Computed values

## RbBr$_3$ (space group C2/m)
r2SCAN+rVV10 results
average volume per atom: 35.8 Å³/atom

## CaPd$_2$H$_2$ (space group Immm)
r²SCAN results
average volume per atom: 12.7 Å³/atom

## K$_3$Cu$_3$Bi$_2$ (space group R-3m)
r2SCAN+rVV10 results
average volume per atom: 28.3 Å³/atom

## MgCuP (space group Pnma)
r2SCAN+rVV10 results
average volume per atom: 14.6 Å³/atom

## GaSi$_2$N$_2$ (space group P-3m1)
r2SCAN+rVV10 results
average volume per atom: 13.8 Å³/atom

## RbBaAlF$_6$ (space group P3m1)
r²SCAN results
average volume per atom: 14.1 Å³/atom

## RhSn$_2$ (space group I4/mcm)
r²SCAN results
average volume per atom: 19.7 Å³/atom
experimental value: volume = 19.37 Å³/atom (diffraction)

## CoNi$_2$BeSi$_2$ (space group P-3m1)
r²SCAN results
average volume per atom: 10.1 Å³/atom

## CsBaBi (space group P6$_3$/mmc)
r2SCAN+rVV10 results
average volume per atom: 43.1 Å³/atom

## As$_2$PTe$_3$I$_3$ (space group P31m)
optB86b-vdW results
average volume per atom: 31.0 Å³/atom

## Zn$_4$SI$_6$ (space group R3)
r2SCAN+rVV10 results
average volume per atom: 31.8 Å³/atom

## Sr$_2$H$_2$(BH$_4$)I (space group R3m)
r²SCAN results
average volume per atom: 17.8 Å³/atom

## TlInSn$_2$S$_4$ (space group C2/m)
r2SCAN+rVV10 results
average volume per atom: 24.3 Å³/atom

## CsCdP (space group Cmcm)
HSE results
average volume per atom: 38.7 Å³/atom

## Rb$_2$Sr$_2$W$_3$O$_{12}$ (space group C2)
r²SCAN results
average volume per atom: 22.9 Å³/atom

## Li$_6$O$_2$(O$_2$) (space group P3$_1$)
r²SCAN results
average volume per atom: 8.6 Å³/atom

## Sc2Te9 (space group C2/m), no spin
r2SCAN+rVV10 results
average volume per atom: 32.2 Å³/atom

## InSeI (space group Pnma)
HSE06+D3 results
average volume per atom: 32.8 Å³/atom
experimental value: InSeI (I41/a): volume = 36.45 Å³/atom (diffraction)

## AgBiI$_4$ (space group Imma)
r2SCAN+rVV10 results
average volume per atom: 38.0 Å³/atom

## LiHgB$_3$O$_6$ (space group P2$_1$/c)
HSE results
average volume per atom: 11.7 Å³/atom

## Ca$_3$UO$_6$ (space group P2$_1$/c)
r²SCAN results
average volume per atom: 14.1 Å³/atom
experimental value: Ca3UO6 (P21): volume = 14.16 Å³/atom (diffraction)

## Nb$_2$Pd (space group Fmmm)
GGA-PBEsol results
average volume per atom: 16.4 Å³/atom

## Li$_3$NbS$_4$ (space group P-43m)
r²SCAN results
average volume per atom: 27.9 Å³/atom

## LiRh6SiP3 (space group P-6m2)
r²SCAN results
average volume per atom: 13.6 Å³/atom

## Ho$_2$CuSb$_4$ (space group C2/m)
r2SCAN+rVV10 results
average volume per atom: 24.3 Å³/atom

## KGeBrCl$_2$ (space group Pnma)
r2SCAN+rVV10 results
average volume per atom: 28.7 Å³/atom

## ZrTiNb4 (space group P-3m1)
r²SCAN results
average volume per atom: 18.6 Å³/atom

## Sc$_3$Zr$_2$Si$_3$ (space group P6$_3$/mcm)
r²SCAN results
average volume per atom: 19.6 Å³/atom

## V$_3$P (space group Pm-3n)
r²SCAN results
average volume per atom: 12.2 Å³/atom

## NaRa$_4$ (space group I4/m)
r²SCAN results
average volume per atom: 68.3 Å³/atom

## La$_3$P$_2$ (space group Immm)
r2SCAN+rVV10 results
average volume per atom: 31.7 Å³/atom

## beta-SnS (space group Cmcm)
vdW-DF3-opt2 results
average volume per atom: 24.0 Å³/atom
experimental value: SnS (Pnma): volume = 24.31 Å³/atom (diffraction)